Computed values

- CaV2O5 (space group Pmmn): DFT (PBEsol) volume 12.2 Å³ per atom
- CsKBi2O4 (space group C2): r²SCAN+D3(BJ) hole mass (harmonic mean over directions) 1.802 m_e, highest zone-centre vibration of the computed cell 556.4 cm⁻¹, energy of mixing from KBiO2 and CsBiO2 in the C2/c structure 30.54 meV/atom
- Ag2HfZn (space group Fm-3m, cubic): HISS density of states within about 0.2 eV of the Fermi level 0.298 states/eV per atom, mean Fermi velocity 7.637 10⁵ m/s, shear modulus (Hill average) 30.54 GPa, Young's modulus (Hill average) 84.49 GPa, elastic constant C11 131.5 GPa, elastic constant C12 115.2 GPa
- Be3MgTe4 (space group P-43m, cubic): DFT (LDA) highest zone-centre vibration of the computed cell 491.4 cm⁻¹, energy of mixing from BeTe and MgTe in the F-43m structure 67.85 meV/atom
- BiSbSc2Zr2 (space group I4mm, tetragonal), constrained to the Sc2Ti2BiSb lattice: PET-OMat-S (machine-learned potential) (remark: without LO-TO splitting) highest zone-center phonon frequency 246 cm⁻¹
- CrF6GeIn (space group P3, trigonal): r²SCAN+rVV10 (remark: doubtful) net magnetic moment 0.33 μB per atom
- Cd2MgSe4Zn (space group R3m, rhombohedral): DFT (LDA) hole mass (harmonic mean over directions) 0.234 m_e
- SbGa3Se4Te2 (space group Cm): CAM-B3LYP+SOC volume 31.9 Å³ per atom
- La2In2O2Se3S (space group Pmc21): DFT (LDA) (remark: doubtful: it includes the strain energy of another functional's geometry) formation energy -1.79 eV per atom
- TaPtAl (space group Imma): hybrid DFT (HSE06) formation energy -0.81 eV per atom
- GaNbY (space group P4/nmm, tetragonal): OFR2 calculated band gap 0.00 eV
- La2YGa (space group P4/mmm): hybrid DFT (HSE06) elastic constant C33 78.30 GPa, elastic constant C44 37.82 GPa, Poisson's ratio (Hill average) 0.207, longitudinal speed of sound in a polycrystal 3.638 km/s, transverse speed of sound in a polycrystal 2.212 km/s, elastic Debye temperature 235.7 K
- PdPt7 (space group Fm-3m, cubic): hybrid DFT (HSE06) (remark: doubtful) density of states within about 0.2 eV of the Fermi level 1.208 states/eV per atom
- tetragonal copper cadmium germanium selenide: B3PW91 calculated smallest direct gap 1.148 eV [observed: band gap 1.29 eV (300 K)]
- Cu2ZnPbSe4 (space group I-42m): MACE-MPA-0 (machine-learned potential) lowest optical phonon at the zone centre (negative if imaginary) 48.00 cm⁻¹
- Ag2MgNi3 (space group P-3m1, trigonal): MS0 volume 13.4 Å³ per atom
- Ca2GeSe4Sn (space group P2/m, monoclinic): DFT (r2SCAN) mean electron effective mass 0.24 electron masses
- AlPd3 (space group P4/mbm, tetragonal): SevenNet-l3i5 (machine-learned potential) elastic constant C44 66.48 GPa, Poisson's ratio (Hill average) 0.353, longitudinal speed of sound in a polycrystal 4.904 km/s, transverse speed of sound in a polycrystal 2.335 km/s, elastic Debye temperature 316.4 K
- C2PtSc (space group P4/nmm, tetragonal), constrained to the ScCoC2 lattice: OFR2 density of states within about 0.2 eV of the Fermi level 0.209 states/eV per atom
- CN2Nb2V (space group Amm2, orthorhombic): LAK (remark: doubtful: it includes the strain energy of another functional's geometry) formation energy -0.87 eV per atom
- Rb4Sb2Zn (space group R-3m, rhombohedral): PET-MAD-S 1.6 (machine-learned potential) volume 47.5 Å³ per atom
- Pd3Zn (space group Pm-3m, cubic), under biaxial strain of +1.5% in the (001) plane: DFT (r2SCAN) (remark: without LO-TO splitting) highest zone-center phonon frequency 222 cm⁻¹
- AlAuTe2 (space group I-42d, tetragonal): PET-MAD-S 1.6 (machine-learned potential) formation energy -0.36 eV per atom
- AsScTeY (space group R3m, rhombohedral): AM05 formation energy -1.41 eV per atom